Simulation summary

GFN1-xTB (tight binding) gives orthorhombic AlGa₂As₃ (Imm2) ((001) biaxial strain, ε = +1%) (remark: without LO-TO splitting) a highest Γ-point phonon frequency of 318 cm⁻¹. GGA-PBEsol gives orthorhombic CoRu₃ (Imm2) a magnetic moment per atom of 0.13 Bohr magnetons per atom. GGA-PBE gives monoclinic Ta₂ZrHfSi₄ (Pm) a formation energy per atom of -0.65 eV atom⁻¹. GGA-PBE gives triclinic ZrHf₃O₈ (P1̄) a configurational energy (I4̄2m ordering taken as zero) of -0.201 meV per atom. Stillinger-Weber (force field) predicts that rhombohedral ZnHg₃SeTe₃ (R3m) has an atomic volume of 30.9 Å³/atom. GGA-PBEsol predicts that rhombohedral SiGe (R3̄m) (+1% [112̄0] uniaxial strain) has a calculated bandgap of 0.27 eV. In experiments on Si0.5Ge0.5 (alloy, amorphous), the optical gap is 1.45 eV (film, hydrogenated a-Si,Ge:H, about 50 at.% Ge, glow discharge, Tauc plot). DFT-LDA gives orthorhombic Ti₂SeS (Imm2) (remark: doubtful) a N(E) within ~0.2 eV of EF of 0.192 states/eV per atom. PET-MAD-S 1.6 (machine-learned potential) gives orthorhombic NbTaAsP (Imm2) (remark: without LO-TO splitting) a highest Γ-point phonon frequency of 356 cm⁻¹. MACE-MPA-0 (machine-learned potential) gives rhombohedral TiBi₂MgO₆ (R3̄) a C44 of 53.86 GPa, a Poisson's ratio νH in the Hill approximation of 0.244, a polycrystalline longitudinal elastic wave velocity vl of 4.881 km s⁻¹, a vt (polycrystal) of 2.840 km s⁻¹ and a Debye temperature ΘD from the average sound velocity of 401.1 K. r²SCAN predicts that delafossite CuLaO₂ ((0001) biaxial strain, ε = -0.75%) has an atomic volume of 17.9 Å³/atom. Experimentally, unstrained CuLaO2 (R-3m) has a volume of 18.10 Å³/atom (diffraction). PET-OMat-S (machine-learned potential) gives cubic RuSi₂ (Fm3̄m) an atomic volume of 15.3 Å³/atom. HSE06@PBE predicts that monoclinic GeSi₄ (C2/m) has a calculated lowest direct band-gap energy E_dir of 1.508 eV. GW (G0W0@PBE) gives ZrSiO4 (P4/nbm) a calculated lowest direct band-gap energy E_dir of 5.195 eV. GGA-PBEsol gives monoclinic MnCd₂Te₃ (Cm) an a-axis lattice constant of 7.771 Å, a length of lattice vector b of 4.527 Å, a cell length c of 10.99 Å, a volumetric mass density of 5.691 g/cm^3, an average nearest-neighbor distance ⟨dNN⟩ of 2.730 Å and a ∠(a, c) of the conventional cell of 90.02 °. PBE0 gives Lu2ScInN4 (I-4m2) a calculated bandgap of 2.48 eV. GFN1-xTB (tight binding) predicts that tetragonal In₂PAs (P4̄m2) has an atomic volume of 27.2 Å³/atom. r²SCAN predicts that calcite-type CrBO₃ has a lowest Γ-point phonon frequency excluding acoustic modes (imaginary reported as negative) of 274.9 cm⁻¹. GGA-PBE gives layered hexagonal ScN (initial space group P63/mmc) a calculated bandgap of 0.44 eV. Experiment gives ScN (Fm-3m) a band gap of 0.9 eV. AM05 gives rhombohedral ZrMg₂GeO₆ (R3) an electron effective mass of 0.70 m0. PBE+U gives cubic Mn₃Cr₄LuO₁₂ (Im3̄) a maximum site-projected spin moment of 3.980 μ_B. DFT-LDA gives tetragonal SnCdO₂ (P4/nmm) (P = 1.5 GPa) an atomic volume of 14.8 Å³/atom. GW (G0W0@PBE) predicts that orthorhombic SnGeS₂ (Pmc2₁) has a calculated bandgap of 1.17 eV. DFT-LDA gives rhombohedral WVZrC₂ (R3m) a N(E) within ~0.2 eV of EF of 0.334 states/eV per atom. MACE-MPA-0 (machine-learned potential) gives rhombohedral Cd₂SeTe (R3m) a formation energy per atom of -0.55 eV atom⁻¹. PBEsol0 gives Hf2Zr2SnO10 (R-3m) a calculated lowest direct band-gap energy E_dir of 5.499 eV. PW91 gives WZ InP a calculated bandgap of 0.45 eV. Experiment gives InP (P63mc) a band gap of 1.42 eV (nanostructure, 300 K, photoluminescence). GGA-PBEsol gives rhombohedral Co₃SeSn₂O (R3m) a calculated bandgap of 0.00 eV. rSCAN predicts that B2 RuTi has a formation energy per atom of -0.83 eV atom⁻¹. Experimentally, it has a formation enthalpy of -154 kJ/mol (calorimetry). PET-OMat-S (machine-learned potential) predicts that Sr2TiMnO6 (P4/mmm) (-1.2% uniaxial strain along [110]) (remark: not the ground state) has an atomic volume of 11.9 Å³/atom. GW (G0W0@PBE) predicts that trigonal Sc₂Ge₂O₅ (P3̄m1) has a calculated lowest direct band-gap energy E_dir of 1.487 eV. SevenNet-l3i5 (machine-learned potential) predicts that BiAsO4 (I41/a) has a formation energy per atom of -1.30 eV atom⁻¹. As measured, BiAsO4 (phase not stated) has a formation enthalpy of -795.21 kJ/mol (298.15 K). HSE06@PBE gives rhombohedral NaPSeTe (R3m) a calculated lowest direct band-gap energy E_dir of 1.486 eV.